Simulation summary

| compound | symmetry | case | functional | volume per atom [Å^3/atom] | observed |
|---|---|---|---|---|---|
| SrCa6Sn | P4/mmm, No. 123 | - | SevenNet-0 (machine-learned potential) | 38.3 | - |
| BiGaSe2Te | P3m1, No. 156 | - | rev-vdW-DF2 | 27.1 | - |
| ZnSiN2 | P3m1, No. 156 | - | DFT (PBEsol) | 10.5 | - |
| Sn2SeTe | R-3m | at 6 GPa | DFT (r2SCAN) | 26.8 | - |
| cubic PdSe2 | - | (010)-plane biaxial strain: -1.5% | r²SCAN+rVV10 | 20.2 | unstrained PdSe2 (Pbca): volume 21.20 Å³/atom (diffraction) |
| Ba2SnTiO6 | P4/mmm, No. 123 | under 2 GPa | DFT (PBEsol) | 13.1 | - |
| Sr2NbWO6 | P4/m, No. 83 | under 4 GPa | DFT (r2SCAN) | 12.7 | - |
| Fe2Co7Ni | P3m1, No. 156 | (0001)-plane biaxial strain: +1.5% | DFT (PBE) | 11.2 | - |
| ordered CdSe0.5Te0.5 | P3m1, No. 156 | (0001)-plane biaxial strain: +2.25% | DFT (PBE) | 33.6 | - |
| rhombohedral AgBiSe2 | - | - | MACE-MPA-0 (machine-learned potential) | 25.3 | volume 24.77 Å³/atom (diffraction) |
| InAlPSb | R3m, No. 160 | - | PET-OMAD-S (machine-learned potential) | 26.8 | - |
| Cu2CoSnS4 | Fmm2 | +2% uniaxial strain along [010] | DFT (PBEsol) | 18.8 | unstrained Cu2CoSnS4 (I-42m): volume 19.63 Å³/atom (diffraction) |
| Ni8In3Bi | P-6m2, No. 187 | - | SevenNet-0 (machine-learned potential) | 14.5 | - |
| ordered MgS0.5Se0.5 | P-4m2, No. 115 | - | MACE-MPA-0+D3(BJ) (machine-learned potential) | 24.3 | - |
| GeSb2S4 | R3m | +0.75% biaxial strain in the (0001) plane | DFT (LDA) | 21.9 | - |
| Sn2SiGe3 | P3m1, No. 156 | (0001)-plane biaxial strain: +2% | GFN1-xTB (tight binding) | 27.0 | - |